MACE-MPA-0 (machine-learned potential) predicts that GaAsS4 in I-4 (pressurized to 4.5 GPa) has an atomic volume of 21.2 Å3/atom.
When unstrained WS2 (P63/mmc) is measured, the thermal conductivity is 53 W/(m K) (bilayer), the thermal conductivity is 124 W/(m K) (in the basal plane, 295 K) and the thermal conductivity is 2.9 W/(m K) (along c, 295 K, frequency-domain thermoreflectance). PET-OMat-S+D3(BJ) (machine-learned potential) predicts that 2H-WS2 in P63/mmc (+1.5% uniaxial strain along [11-20]) has a lattice thermal conductivity (κ_xx + κ_yy + κ_zz)/3 at 300 K of 123.1 W m⁻¹ K⁻¹, a κ_L (⊥ c, 300 K) of 183.3 W m⁻¹ K⁻¹, a c-axis lattice thermal conductivity at 300 K of 2.608 W m⁻¹ K⁻¹ and a lattice thermal conductivity (κ_xx + κ_yy + κ_zz)/3 at 300 K with one isotope per element of 168.7 W m⁻¹ K⁻¹.
PBEsol gives YRhTe in F-43m a lowest ω_opt(Γ) (< 0 if imaginary) of 149.6 1/cm.
r²SCAN predicts that CoSnCl5F in P1 (at 1 GPa) has a net spin moment of 0.38 Bohr magnetons per atom.
optB88-vdW predicts that ordered Si0.5Ge0.25Sn0.25 in Fmm2 (under uniaxial strain of +1% in the [001] direction) has an atomic volume of 26.4 Å3/atom.
PET-OMat-S (machine-learned potential) gives TaNb2VC4 in P3m1 a lowest ω_opt(Γ) (< 0 if imaginary) of 107.7 1/cm.
HSE06 gives KLiTlSb in R3m (using the RbLiTlSb cell parameters) a computed minimum direct energy gap of 1.274 eV.
PET-OMat-S (machine-learned potential) predicts that TaZnAl in P4/nmm has a bulk modulus K of 123 GPa.